DFT results

Crystal	Symmetry	Functional	Remark	Result	lab value
Ti₃Fe₄NiO₁₂	P1	r2SCAN+U	-	largest atomic magnetic moment 3.90 Bohr magnetons; spontaneous magnetization 0.56 T; energy advantage of parallel spin alignment over the best alternative arrangement -62 meV per magnetic atom	-
Ce₃La₂P₄Te	R3̄m	r2SCAN	-	largest atomic magnetic moment 0.94 Bohr magnetons; spontaneous magnetization 0.00 T; abs((N_↑ − N_↓)/(N_↑ + N_↓)) at E_F 0.0 %	-
Pb₂EuP₂	P6₃/mmc	r2SCAN+rVV10	-	largest atomic magnetic moment 6.76 Bohr magnetons; spontaneous magnetization 0.00 T; abs((N_↑ − N_↓)/(N_↑ + N_↓)) at E_F 0.0 %; energy advantage of parallel spin alignment over the best alternative arrangement 0.0 meV per magnetic atom	-
Li2Fe2NbO6	P1	r2SCAN+U	-	largest atomic magnetic moment 3.85 Bohr magnetons; spontaneous magnetization 0.00 T; energy advantage of parallel spin alignment over the best alternative arrangement -48.2 meV per magnetic atom	-
CoCs₃F₅	P4̄3m	r2SCAN	-	largest atomic magnetic moment 2.47 Bohr magnetons; spontaneous magnetization 0.15 T; energy advantage of parallel spin alignment over the best alternative arrangement 0.0 meV per magnetic atom	-
vacancy-ordered double perovskite WCs₂Cl₆	-	PBE	-	largest atomic magnetic moment 1.16 Bohr magnetons; spontaneous magnetization 0.08 T; abs((N_↑ − N_↓)/(N_↑ + N_↓)) at E_F 100 %; energy advantage of parallel spin alignment over the best alternative arrangement 12 meV per magnetic atom	-
Co₅O₈	C2	r2SCAN+U	-	largest atomic magnetic moment 2.46 Bohr magnetons; spontaneous magnetization 0.00 T; energy advantage of parallel spin alignment over the best alternative arrangement -7 meV per magnetic atom	-
IrGdP	I4₁md	r2SCAN	-	largest atomic magnetic moment 7.04 Bohr magnetons; spontaneous magnetization 1.45 T; abs((N_↑ − N_↓)/(N_↑ + N_↓)) at E_F 8 %; energy advantage of parallel spin alignment over the best alternative arrangement 0.0 meV per magnetic atom	-
NiCoPt2O6	R3	HSE06	-	largest atomic magnetic moment 2.58 Bohr magnetons; spontaneous magnetization 0.00 T; energy advantage of parallel spin alignment over the best alternative arrangement -3 meV per magnetic atom	-
Sc3TcPt2Sb3	Imm2	r2SCAN+rVV10	-	largest atomic magnetic moment 0.73 Bohr magnetons; spontaneous magnetization 0.10 T; abs((N_↑ − N_↓)/(N_↑ + N_↓)) at E_F 22 %; energy advantage of parallel spin alignment over the best alternative arrangement 4.8 meV per magnetic atom	-
Tl₂RhLi	P4/mmm	r2SCAN	the magnetic order is undecided	largest atomic magnetic moment 0.26 Bohr magnetons; spontaneous magnetization 0.04 T; abs((N_↑ − N_↓)/(N_↑ + N_↓)) at E_F 22 %; energy advantage of parallel spin alignment over the best alternative arrangement 2 meV per magnetic atom	-
BeNiCl	P4/nmm	r2SCAN+rVV10	the magnetic order is undecided	largest atomic magnetic moment 0.27 Bohr magnetons; spontaneous magnetization 0.05 T; abs((N_↑ − N_↓)/(N_↑ + N_↓)) at E_F 44 %; energy advantage of parallel spin alignment over the best alternative arrangement 0.0 meV per magnetic atom	-
tetragonal spinel Cr₂CuO₄	-	r2SCAN+U	-	largest atomic magnetic moment 2.40 Bohr magnetons; spontaneous magnetization 0.82 T	ordered moment 2.61 μB (for Cr, the total of its ferrimagnetic and antiferromagnetic components, at 2 K, by neutron diffraction, on a powder), saturation moment per atom 0.071 μB (tetragonally distorted normal spinel)
Cs2WBr6	Fm-3m	r2SCAN+rVV10	-	largest atomic magnetic moment 1.29 Bohr magnetons; spontaneous magnetization 0.00 T	-
Cr₂LiO₄	Pmc2₁	r2SCAN	-	largest atomic magnetic moment 2.14 Bohr magnetons; spontaneous magnetization 0.88 T; abs((N_↑ − N_↓)/(N_↑ + N_↓)) at E_F 100 %; energy advantage of parallel spin alignment over the best alternative arrangement 7 meV per magnetic atom	-
Fe₂BaO₂Se₂	C2/m	r2SCAN	-	largest atomic magnetic moment 3.24 Bohr magnetons; spontaneous magnetization 0.00 T; energy advantage of parallel spin alignment over the best alternative arrangement -493 meV per magnetic atom	-
Cr₂YLuO₈	I4̄m2	r2SCAN+U	the magnetic order is undecided	largest atomic magnetic moment 0.87 Bohr magnetons; spontaneous magnetization 0.15 T; energy advantage of parallel spin alignment over the best alternative arrangement 5 meV per magnetic atom	-
FeCuP	P4/nmm	r2SCAN	-	largest atomic magnetic moment 1.33 Bohr magnetons; spontaneous magnetization 0.00 T; abs((N_↑ − N_↓)/(N_↑ + N_↓)) at E_F 0.0 %; energy advantage of parallel spin alignment over the best alternative arrangement -22 meV per magnetic atom	-
VFeCoO₄	Imma	r2SCAN	-	largest atomic magnetic moment 3.52 Bohr magnetons; spontaneous magnetization 0.00 T; energy advantage of parallel spin alignment over the best alternative arrangement -207 meV per magnetic atom	-
Co₅Mg₃Cu₂O₁₀	P1̄	r2SCAN+U	-	largest atomic magnetic moment 2.58 Bohr magnetons; spontaneous magnetization 0.79 T; energy advantage of parallel spin alignment over the best alternative arrangement 3 meV per magnetic atom	-
SrPb₃Mn₄O₁₆B₄	Pm	r2SCAN+U	-	largest atomic magnetic moment 3.31 Bohr magnetons; spontaneous magnetization 0.55 T; energy advantage of parallel spin alignment over the best alternative arrangement 2 meV per magnetic atom	-
BaFe2N2	Ibam	r2SCAN	-	largest atomic magnetic moment 2.54 Bohr magnetons; spontaneous magnetization 0.00 T; energy advantage of parallel spin alignment over the best alternative arrangement -626 meV per magnetic atom	-
CuCa₂O₃	Immm	HSE06	-	largest atomic magnetic moment 0.64 Bohr magnetons; spontaneous magnetization 0.00 T	ordered moment 0.09 μB (quasi one-dimensional corner-sharing Cu-O chain structure, single crystal, for Cu, zero-field muon spin relaxation)
CoCsO₂	Cc	r2SCAN+U	-	largest atomic magnetic moment 2.72 Bohr magnetons; spontaneous magnetization 0.00 T; energy advantage of parallel spin alignment over the best alternative arrangement -181.9 meV per magnetic atom	CoCsO2 (Cmce): ordered moment 2.628 μB (for Co, 300 K, neutron powder diffraction)
CoBaSiO₄	P6₃	r2SCAN+U	the magnetic order is undecided	largest atomic magnetic moment 2.48 Bohr magnetons; spontaneous magnetization 0.00 T; energy advantage of parallel spin alignment over the best alternative arrangement 0.0 meV per magnetic atom	-
PtCoNd₂O₆	P2₁/c	r2SCAN+U	4f moments left out	largest atomic magnetic moment 2.55 Bohr magnetons; spontaneous magnetization 0.00 T; energy advantage of parallel spin alignment over the best alternative arrangement -1 meV per magnetic atom	-
Gd2Pd3Pt3	Im-3m	r2SCAN	the magnetic order is undecided	largest atomic magnetic moment 7.01 Bohr magnetons; spontaneous magnetization 0.00 T; abs((N_↑ − N_↓)/(N_↑ + N_↓)) at E_F 0.0 %; energy advantage of parallel spin alignment over the best alternative arrangement -1 meV per magnetic atom	-
MnCrO3(OH)	Pm	r2SCAN	-	largest atomic magnetic moment 2.45 Bohr magnetons; spontaneous magnetization 0.00 T; energy advantage of parallel spin alignment over the best alternative arrangement -37.1 meV per magnetic atom	-
FeAgNa₂F₆	Fm3̄m	r2SCAN+U	-	largest atomic magnetic moment 4.04 Bohr magnetons; spontaneous magnetization 0.00 T; energy advantage of parallel spin alignment over the best alternative arrangement -9.4 meV per magnetic atom	-
TcWNa₂O₆	Fm3̄m	r2SCAN+U	-	largest atomic magnetic moment 1.36 Bohr magnetons; spontaneous magnetization 0.00 T; abs((N_↑ − N_↓)/(N_↑ + N_↓)) at E_F 0.0 %; energy advantage of parallel spin alignment over the best alternative arrangement -215 meV per magnetic atom	-
UFeBa₂O₆	Fm3̄m	r2SCAN+U	-	largest atomic magnetic moment 4.01 Bohr magnetons; spontaneous magnetization 0.48 T; energy advantage of parallel spin alignment over the best alternative arrangement 19.2 meV per magnetic atom	-
Ba2La2Cu2ZnSiO10	Aea2	r2SCAN	-	largest atomic magnetic moment 0.53 Bohr magnetons; spontaneous magnetization 0.00 T; energy advantage of parallel spin alignment over the best alternative arrangement -121 meV per magnetic atom	-